First-principles data

Y2RuRh in P4/mmm by r2SCAN -> bulk modulus 118 GPa
SrFeF4 in I4/mcm by r²SCAN+U -> bulk modulus 69 GPa
DyCoGe in Pnma by r2SCAN -> bulk modulus 95 GPa
Hf4Ni3Pt in Pmm2 by r2SCAN -> bulk modulus 169 GPa
PdPtAl2 in P21 by r2SCAN -> bulk modulus 185 GPa
Sr3Al2N4 in Pnna by r2SCAN -> bulk modulus 94 GPa
dolomite-type SrSn(BO3)2 in R-3 by r2SCAN -> bulk modulus 118 GPa
Mn2CuGa4 in I4/mmm by r2SCAN -> bulk modulus 93 GPa
ZrSeS in P21/m by r²SCAN+rVV10 -> bulk modulus 34 GPa
PdPtCuAg in R3m by r2SCAN -> bulk modulus 175 GPa
CaBi6V4O20 in P-1 by r2SCAN -> bulk modulus 51 GPa
Cd(OH)2 in P-3m1 by r²SCAN+rVV10 -> bulk modulus 56 GPa [expt.: bulk modulus = 37.6 GPa (powder, 300 K, X-ray diffraction in a diamond anvil cell)]